Task: estimate the r²SCAN shifted to the HSE06 gap result for monoclinic Ag3F6I2Sb in C2/m.
Answer: refractive index at long wavelengths 1.87, electronic permittivity 3.49, refractive index at 589 nm 1.92, birefringence at long wavelengths 0.120, birefringence at 589 nm 0.135 and Abbe number 21

Task: estimate the DFT-r2SCAN result for InGa2 in Imma.
Answer: nearest neighbours (Ga–Ga) 2.59 Å and nearest neighbours (In–Ga) 3.09 Å

Q: What does r²SCAN+U shifted to the HSE06 gap give for triclinic Ag4CoF7 in P-1?
A: The refractive index at long wavelengths is 1.95, the electronic permittivity is 3.81, the refractive index at 589 nm is 2.03, the birefringence at long wavelengths is 0.170, the birefringence at 589 nm is 0.409 and the onset of direct absorption at 1 per μm is 1.69 eV.

Task: estimate the r²SCAN shifted to the HSE06 gap result for tetragonal AgH2K in I-42d.
Answer: onset of direct absorption at 1 per μm 3.91 eV, computed onset above band gap 0.72 eV, onset of direct absorption at 10 per μm 4.13 eV, direct absorption at 589 nm 0.00 per μm and efficiency of an ideal solar cell 0.5 μm thick by direct absorption 0.1 %

Task: estimate the DFT-r2SCAN result for AgAlF5 in Immm.
Answer: hole mass (along a) 1.4 m_e and hole mass (along b) 6.3 m_e

Task: estimate the DFT-r2SCAN result for La3IrIn3Si2 in P-62m.
Answer: mean interband ε2 from 800 to 2500 nm 17

Q: What does r²SCAN+U give for monoclinic ClFeLiO4W in P2_1/m?
A: The sizes of spin moments (with spin-orbit coupling, Fe) is 3.40 μB.

Task: estimate the r²SCAN+rVV10 shifted to the HSE06 gap result for monoclinic C8H12I2 in C2/c.
Answer: refractive index at long wavelengths 1.84, electronic permittivity 3.39, refractive index at 589 nm 1.90, birefringence at long wavelengths 0.121, birefringence at 589 nm 0.147 and Abbe number 20

Task: estimate the DFT-r2SCAN result for cubic FeNb6Sn in Pm-3.
Answer: electrons per atom (filled shells, Nb 4d) 4.3, band centre from the Fermi level (filled shells, Nb 4d) -1.96 eV, electrons per atom (filled shells, Fe 3d) 6.5, band centre from the Fermi level (filled shells, Fe 3d) -2.64 eV, electrons per atom (filled shells, Sn 5s) 1.2 and band centre from the Fermi level (filled shells, Sn 5s) -8.64 eV

Task: estimate the DFT-r2SCAN result for rhombohedral CaMg2Pd4Sc in R-3m.
Answer: unscreened plasma energy of free electrons 5.76 eV, least unscreened plasma energy over polarisations 5.22 eV, lowest plasmon 10.82 eV, plasmonic quality −ε1/ε2 at 633 nm 0.73, sunlight absorbed by an opaque piece 29 % and daylight through a 10 nm film 43 %

Task: estimate the DFT-r2SCAN result for LaTaIr in P4/nmm.
Answer: mean interband ε2 from 800 to 2500 nm 21

Task: estimate the r²SCAN+rVV10 result for monoclinic C2HAg2ClN2S2 in P2_1/c.
Answer: volume 16.4 Å³/atom
Experimentally, it has a volume of 17.07 Å³/atom (291 K, diffraction).